Task: estimate the r2SCAN+U result for Li2MnP4O12 (Pnma).
Answer: volume 11.7 Å³/atom
In experiments on Li2MnP4O12 (Pnma), the volume is 11.62 Å³/atom (296 K, diffraction).

Q: What does r2SCAN give for CaAu₅Ge₂ (Immm)?
A: The volume is 20.0 Å³/atom.

Q: What does r2SCAN give for CePt2Si2 (P4/nmm)?
A: The volume is 17.8 Å³/atom.

Task: estimate the r2SCAN+rVV10 result for PuBr₂Cl₄ (C2/m).
Answer: volume 30.6 Å³/atom

Task: estimate the r2SCAN+rVV10 result for C₈H₈O₃ (P1̄).
Answer: volume 8.8 Å³/atom
In the lab, it shows a volume of 9.77 Å³/atom (296 K, diffraction).

Task: estimate the r2SCAN result for Sc6Pd2Si (P-62m).
Answer: volume 20.5 Å³/atom

Task: estimate the r2SCAN+rVV10 result for MgCr₂S₄ (P3̄m1).
Answer: volume 17.4 Å³/atom

Task: estimate the r2SCAN result for Cr₂NiPt₉ (P4/mmm).
Answer: volume 14.7 Å³/atom

Q: What does r2SCAN+U give for Cs₃UF₆ (C2/m)?
A: The volume is 25.5 Å³/atom.

Task: estimate the r2SCAN result for L11 PtAg.
Answer: volume 16.0 Å³/atom

Task: estimate the r2SCAN result for NbMo₄ (C2/m).
Answer: volume 16.0 Å³/atom

Q: What does r2SCAN give for YPaN₂Te (I4mm)?
A: The volume is 19.8 Å³/atom.

Task: estimate the r2SCAN result for Y₅Au (C2/m).
Answer: volume 30.1 Å³/atom

Task: estimate the r2SCAN+rVV10 result for K2LiVSe4 (Fddd).
Answer: volume 27.9 Å³/atom

Q: What does r2SCAN+rVV10 give for Rb₃Pb₂NpS₆ (C2/m)?
A: The volume is 28.8 Å³/atom.

Q: What does r2SCAN give for Zn₅Ga₁₂Al₂ (C2/m)?
A: The volume is 18.3 Å³/atom.

Task: estimate the r2SCAN result for Ca₂Rh₅AlP₂ (P4/mbm).
Answer: volume 15.7 Å³/atom

Task: estimate the r2SCAN result for Sc5Co4Pd (P4/mmm).
Answer: volume 16.0 Å³/atom

Q: What does r2SCAN give for La₆Pb₂C (Fm3̄m)?
A: The volume is 30.6 Å³/atom.

Q: What does r2SCAN+U+rVV10 give for CsNaWBr₆ (P3̄1c)?
A: The volume is 38.5 Å³/atom.

Q: What does r2SCAN give for Ca₃GeO (Pnma)?
A: The volume is 20.9 Å³/atom.
As measured, it has a volume of 21.12 Å³/atom (diffraction).

Q: What does r2SCAN give for BaAu2In2 (C2/m)?
A: The volume is 27.0 Å³/atom.
In the lab, BaAu2In2 (Pnma) shows a volume of 25.51 Å³/atom (293 K, diffraction).

Task: estimate the r2SCAN+U result for Co₃Sn(PO₄)₄ (Pm).
Answer: volume 11.5 Å³/atom

Task: estimate the r2SCAN result for SrMnPF (P4/nmm).
Answer: volume 18.3 Å³/atom